First-principles data

When a free-standing 2D crystal of ZrPt$_{2}$Se$_{5}$Te (No. 8) (2-layer stack) is calculated with r2SCAN+D3(BJ), the calculated band gap is 0.70 eV. When a (1 0 0)-oriented surface of rubidium calcium trichloride (No. 140) (3.7 Å slab) is calculated with HSE06 hybrid DFT, the calculated band gap is 5.68 eV. We ran r2SCAN meta-GGA on In substituting for Pt in Pt2Si (I4/mmm) (1 in 16) and found that its cell parameter a is 3.950 Å, its lattice parameter c is 6.072 Å, its mean distance between the dopant and its 10 nearest neighbours is 2.763 Å and its change in cell volume per atom is 2.197 %. When a (1 0 0)-oriented surface of BeZn$_{4}$S$_{5}$ (No. 119) (7.4 Å slab) is calculated with DFT (PBEsol), the ionization potential is 6.04 eV. When Ir incorporated on the vanadium sublattice (Ir$_{\mathrm{V}}$) in lutetium vanadate (No. 15) (substituted fraction x = 1/4) is calculated with HSE06 hybrid DFT, the calculated widest gap in the density of states around E$_{F}$ is 1.839 eV, the calculated energy separation between the highest filled and lowest empty states is 1.839 eV, the M$_{tot}$ per cell is 2 μB and the largest atomic spin magnetic moment is 1.159 μB. Measurements on undoped LuVO4 (I41/amd) find a band gap of 3.87 eV (luminescence excitation spectra). When CoPt3 (Pm-3m) is calculated with DFT (PBEsol), the mean density of states in a window of roughly ±0.4 eV centred on E$_{F}$ is 1.331 states/eV per atom, the electron spin polarization in an energy window around E$_{F}$ is -42.64 % and the largest atomic spin magnetic moment is 1.943 μB. Experimentally, CoPt3 (Pm-3m) has an ordered moment of 1.64 μB (Cu3Au type, for Co, atomically ordered). We ran HSE06 hybrid DFT on Nb incorporated on the Mo sublattice (Nb$_{\mathrm{Mo}}$) in Ti$_{2}$WMoC$_{3}$ (No. 1) (substituted fraction x = 1/4) and found that its mean density of states in a window of roughly ±0.4 eV centred on E$_{F}$ is 0.284 states/eV per atom. When a neutral Sr vacancy (5-fold site) in Sr5Sn3 (Fmmm) (32-atom cell, Sn-rich) is calculated with DFT (PBEsol) (remark: doubtful), the defect formation energy is 1.39 eV. We ran DFT (PBEsol) on K$_{4}$InBr$_{2}$Cl$_{3}$ (No. 12) (remark: doubtful) and found that its CBM effective mass is 0.63 m0. We ran PET-MAD-S 1.6+D3(BJ) (machine-learned potential) on Sc incorporated on the Zr sublattice (Sc$_{\mathrm{Zr}}$) in Mg$_{2}$ZrTiN$_{4}$ (No. 10) (substituted fraction x = 1/4) and found that its ΔE$_{sub}$ is 0.31 eV. When a (0 1 0)-oriented surface of CsVCl$_{6}$ (No. 12) (13.8 Å slab) is calculated with HSE03, the ionization potential is 7.82 eV. When the (110) surface of Hf2FeCu (P4/mmm) (4.4 Å film) is calculated with r2SCAN meta-GGA, the mean density of states in a window of roughly ±0.2 eV centred on E$_{F}$ is 0.714 states/eV per atom, the electron spin polarization in an energy window around E$_{F}$ is -8.53 % and the largest atomic spin magnetic moment is 1.773 μB.